DFT results

Compound & Symmetry & System & experimental value & Method & Remark & Result \\
\hline
Zr2TiSb & P4/mmm & - & - & DFT (PBEsol) & - & bulk elastic modulus 117 GPa \\
BaLa & No. 164 & - & - & HSE03+SOC & doubtful & Fermi-surface average of v_F 2.064 10⁵ m/s \\
WCu & No. 194 & with the lattice vectors of NbCu & - & r²SCAN+SOC & - & electronic DOS in a window of about ±0.2 eV centered on the Fermi energy 1.152 states/eV per atom; Fermi-surface average of v_F 2.388 10⁵ m/s \\
TaRuSb & F-43m & - & - & SCAN+rVV10 & - & mean atomic volume 19 Å^3/atom \\
half-Heusler HfRhBi & - & - & - & evGW0@r²SCAN & - & calculated direct band gap 0.525 eV \\
NbAuAl2 & No. 123 & (100) plane strained biaxially by -2% & - & DFT (r2SCAN) & - & lowest ω_opt(Γ) (< 0 if imaginary) 94.01 cm-1 \\
ordered TlCu3Se0.5S1.5 & No. 8 & - & - & hybrid DFT (HSE06) & - & formation energy per atom -0.3 eV per atom \\
ordered MgSiP1.5Sb0.5 & No. 5 & - & - & MS1 & - & formation energy per atom -0.4 eV per atom \\
Ti2Cr & No. 63 & under 8 GPa pressure & - & hybrid DFT (HSE06) & - & electronic DOS in a window of about ±0.2 eV centered on the Fermi energy 0.857 states/eV per atom \\
ordered GaSb0.5As0.5 & No. 8 & - & - & DFT (LDA) & - & formation energy referenced to the R-3m phases of GaSb and GaAs 7.428 meV atom⁻¹ \\
2H-NbSe2 & P63/mmc & - & - & mBEEF & - & electronic DOS in a window of about ±0.2 eV centered on the Fermi energy 0.919 states/eV per atom \\
zinc-blende ScN & - & - & ScN (Fm-3m): volume = 10.94 Å³/atom (diffraction) & DFT (PBEsol) & - & mean atomic volume 14 Å^3/atom \\
BaSO4 & No. 63 & - & - & MN15 & - & calculated direct band gap 8.889 eV \\
MgScRuCu & No. 216 & - & - & revTPSS & - & electronic DOS in a window of about ±0.2 eV centered on the Fermi energy 0.317 states/eV per atom; Fermi-surface average of v_F 4.137 10⁵ m/s \\
Na2TeO4 & I4/mmm & - & - & DFT (r2SCAN) & - & calculated direct band gap 2.664 eV \\
ferruccite (NaBF4) & Cmcm & at 3 GPa & - & hybrid DFT (HSE06) & - & calculated bandgap energy 10.7 eV \\
Ta2V2C3 & No. 160 & - & - & DFT (r2SCAN) & - & electronic DOS in a window of about ±0.2 eV centered on the Fermi energy 0.427 states/eV per atom \\
Ca2NiPtGa & No. 44 & - & - & DFT (PBEsol) & - & electronic DOS in a window of about ±0.2 eV centered on the Fermi energy 0.507 states/eV per atom; Hill shear modulus 34.38 GPa; isotropic Young's modulus in the Voigt–Reuss–Hill (VRH) scheme 89.95 GPa; ν_H 0.308; longitudinal sound velocity v_l (polycrystalline) 4.264 km/s; polycrystalline shear wave velocity 2.245 km/s \\
ScInAlN3 & No. 156 & -2.25% [1-100] uniaxial strain & - & DFT (PBEsol) & - & strain energy per atom 6.141 meV atom⁻¹; σ_uniaxial (tensile > 0) -8.149 GPa \\
ZnSeF & No. 5 & +2.4% biaxial strain parallel to (001), zero out-of-plane strain & - & hybrid DFT (HSE06) & - & average nearest-neighbor distance 2.086 Å; shortest center-to-vertex distance in the F coordination polyhedron 1.930 Å; distance from fluorine to the furthest atom in its first coordination sphere 1.947 Å \\
Hf2TaRu & No. 123 & - & - & DFT (r2SCAN) & - & mean atomic volume 18 Å^3/atom \\
1T-HfS2 & - & (0001) plane strained biaxially by -0.75% & - & DFT (LDA) & - & mean atomic volume 21 Å^3/atom \\
MnV3Se8 & No. 164 & - & - & rVV10 & doubtful: the cell and its end members may not have kept one structure & formation energy referenced to the P-3m1 phases of MnSe2 and VSe2 12.37 meV atom⁻¹ \\
NiAuTe & No. 216 & - & - & PET-OMat-S (machine-learned potential) & - & lowest ω_opt(Γ) (< 0 if imaginary) 83.39 cm-1 \\
Li3RhO4 & No. 65 & - & - & DFT (PBEsol) & not the ground state & formation energy per atom -1.5 eV per atom \\
MgZrIrNi & No. 216 & - & - & DFT (PBEsol) & without LO-TO splitting & highest-frequency Γ mode without LO–TO splitting 303 cm-1 \\
Li3ScBi2 & No. 164 & with the lattice vectors of Li3TbBi2 & - & DFT (LDA) & - & electronic DOS in a window of about ±0.2 eV centered on the Fermi energy 0.177 states/eV per atom \\
BaGeAs2O8 & C2/m & - & - & evGW@r²SCAN & - & calculated direct band gap 6.952 eV \\
CsCl-type ZnMn & - & with the lattice vectors of TaMn & unstrained Mn0.50Zn0.50 (alloy, β1, CsCl type, Pm-3m): ordered moment = 3.4 μB (for Mn, canted, total Mn moment, neutron diffraction) & SCAN+rVV10 & - & electronic DOS in a window of about ±0.2 eV centered on the Fermi energy 0.531 states/eV per atom; Fermi-surface average of v_F 5.714 10⁵ m/s; spin polarisation in the vicinity of the Fermi level -46.26 %; maximum spin magnetic moment on a single atom 3.779 μB \\
LaY2Cu & No. 123 & - & - & vdW-DF2 & - & mean atomic volume 29 Å^3/atom \\
SrAuBi & No. 36 & - & SrAuBi (P63/mmc): volume = 28.80 Å³/atom (diffraction) & DFT (PBEsol) & - & mean atomic volume 28 Å^3/atom \\
GaN & No. 136 & under 4 GPa pressure & GaN (hexagonal, P63mc) at ambient pressure: density = 6.1 g/cm³ (293 K) & DFT (r2SCAN) & - & cell length a 5.433 Å; c 3.174 Å; mass density 5.935 g/cc; average nearest-neighbor distance 1.907 Å; shortest center-to-vertex distance in the Ga coordination polyhedron 1.907 Å; distance from gallium to the furthest atom in its first coordination sphere 1.970 Å \\